Calculated properties

Q: What does vdW-DF-cx give for Fe2O14P4Sr (space group P-1, #2) (biaxial ε∥ = -1.5%, (001) plane) (remark: not the ground state)?
A: The magnetic moment is 0.48 μB per atom.

Task: estimate the PBEsol result for CuAu-ordered AlGaN2.
Answer: calculated smallest direct gap 2.776 eV

Task: estimate the vdW-DF-C09 result for NbS2 (space group P-3m1, #164).
Answer: volume 18.4 Å³ per atom

Task: estimate the PBEsol result for hcp Li (space group P63/mmc).
Answer: resistivity times mean free path, ρλ (in the basal plane) 9.792 10⁻¹⁶ Ω m² and resistivity times mean free path, ρλ (along c) 9.413 10⁻¹⁶ Ω m²

Task: estimate the revPBE result for Fe2MnNi (space group P4/mmm, #123) (remark: doubtful).
Answer: density of states within about 0.2 eV of the Fermi level 0.968 states/eV per atom, mean Fermi velocity 3.317 10⁵ m/s, spin polarisation near the Fermi level 13.52 % and largest spin moment on one atom 1.728 μB

Q: What does HSEsol give for Br2Ni (space group P-3m1, #164)?
A: The magnetic moment is 0.67 μB per atom.

Task: estimate the r2SCAN+rVV10 result for hexagonal GeSb2Te4.
Answer: density of states within about 0.2 eV of the Fermi level 0.299 states/eV per atom

Task: estimate the HSE06 result for AsGa2P (space group P3m1, #156).
Answer: calculated band gap 1.37 eV
As measured, GaP0.5As0.5 (alloy, F-43m) has a band gap of 2.05 eV.

Task: estimate the PET-OMat-S (machine-learned potential) result for As3In4Sb (space group Amm2, #38) (biaxial ε∥ = -3%, (001) plane).
Answer: volume 30.5 Å³ per atom

Q: What does PBEsol give for CoNi2Pd (space group I-4m2, #119)?
A: The volume is 11.5 Å³ per atom.

Q: What does LDA give for HfMoN3Zr (space group P3m1, #156) (biaxial ε∥ = +1.2%, (0001) plane)?
A: The density of states within about 0.4 eV of the Fermi level is 0.422 states/eV per atom, the energy relative to the unstrained cell is 5.009 meV/atom and the mean in-plane stress, positive in tension is 6.391 GPa.

Q: What does PBE+D3(BJ) give for Cd2SeS (space group P-4m2) (+1% uniaxial strain along [100])?
A: The hole mass (harmonic mean over directions) is 0.220 m_e.

Task: estimate the PBEsol result for Al5As2Sb3 (space group I-4m2, #119) (biaxial ε∥ = +1%, (001) plane).
Answer: calculated band gap 0.72 eV

Q: What does HSE06@PBE give for FH2Y (space group P4/mmm, #123) (external pressure of 6 GPa)?
A: The calculated band gap is 3.42 eV.

Q: What does PET-OMat-S (machine-learned potential) give for BN2Na3 (space group P21/c, #14) (biaxial ε∥ = +0.8%, (100) plane)?
A: The energy relative to the unstrained cell is 0.462 meV/atom and the mean in-plane stress, positive in tension is 0.637 GPa.

Task: estimate the SevenNet-0 (machine-learned potential) result for a sheet of SeSn.
Answer: mean in-plane Young's modulus of the sheet 32.62 N/m

Task: estimate the SevenNet-l3i5 (machine-learned potential) result for Na6OSi (space group P-6m2, #187).
Answer: lowest optical phonon at the zone centre (negative if imaginary) -206.3 cm⁻¹

Q: What does r2SCAN give for NiPtSi2 (space group Pmn21, #31)?
A: The volume is 13.6 Å³ per atom.

Q: What does r2SCAN+D4 give for BiS3Sb (space group C2, #5)?
A: The hole mass (harmonic mean over directions) is 0.824 m_e.

Q: What does PBEsol give for beta-P4Ru (space group P-1, #2)?
A: The calculated smallest direct gap is 1.312 eV.
In experiments on it, the band gap is 0.64 eV (h, triclinic, powder, 400 to 550 K, thermal gap, twice the resistivity activation energy, resistivity vs temperature).

Task: estimate the PBEsol result for O8Ti3Zr (space group P-4m2, #115).
Answer: calculated band gap 2.02 eV

Task: estimate the r2SCAN result for Al10MoW (space group P312, #149) (uniaxially strained by -0.75% along [1-100]).
Answer: mean transverse strain 0.138 %

Task: estimate the LDA result for In2AlAsSb2 (space group P3m1) (on the lattice of Ga2AlAsSb2).
Answer: density of states within about 0.2 eV of the Fermi level 0.035 states/eV per atom

Task: estimate the PBE result for CrN (space group I4/mmm) (+1.2% biaxial strain in the (001) plane).
Answer: volume 9.1 Å³ per atom
Experiment gives unstrained CrN (Fm-3m) a volume of 8.92 Å³/atom (diffraction).